Al₂Sr₂Si₃(201̄) slab (No. 12) by r2SCAN → E_vac − EF 2.0 eV
moncheite (platinum ditelluride) by vdW-DF-cx → formation energy per atom -0.4 eV atom⁻¹ [observed: formation enthalpy -81 kJ/mol (powder, 298.15 K, calorimetry)]